DFT results

Compound	Symmetry	Case	Functional	Average volume per atom [Å^3/atom]	expt.
TaNb3As2N2	#8	-	PET-OMAD-S (machine-learned potential)	13.8	-
rhombohedral BiAlO3	R3c	-	DFT-LDA	10.8	-
InLi3O2	#166	-	DFT (PBE)	15.7	-
SrCaZr2O6	P4/mmm	-	rigid-ion Morse (force field)	14.2	-
ω-Ti	-	under biaxial strain of -1.6% in the (11-20) plane	MACE-MPA-0 (machine-learned potential)	16.7	unstrained Ti (P63/mmc): volume 17.66 Å³/atom (diffraction)
TiAsCl	#156	under biaxial strain of -0.5% in the (0001) plane	DFT-LDA	19.4	-
W6RhPt	#123	under biaxial strain of +2% in the (001) plane	r2SCAN meta-GGA	15.7	-
PdAu2Ag2Sb	#115	-	PET-MAD-S 1.6 (machine-learned potential)	21.1	-
SrRu2As2	#139	under uniaxial strain of -2% in the [100] direction	SevenNet-0 (machine-learned potential)	20.1	-
Cu2SSe	#187	-	DFT (PBEsol)	17.9	-
rock-salt LiBr	-	-	r2SCAN meta-GGA	20.3	volume 20.81 Å³/atom (diffraction)
InGaAl2As2Sb2	#6	-	SevenNet-l3i5 (machine-learned potential)	28.2	-
AuAg2Sn	#38	-	PW91	19.8	-
Ag2CuAl	#8	Cm ordered phase, 100% dissimilar pairs	PET-MAD-S 1.6 (machine-learned potential)	15.1	-
Hf2Ge2PI	#99	-	PET-OMat-S (machine-learned potential)	20.1	-
B2 NiAl	#221	-	DFT (PBE)	12.1	volume 11.96 Å³/atom (diffraction)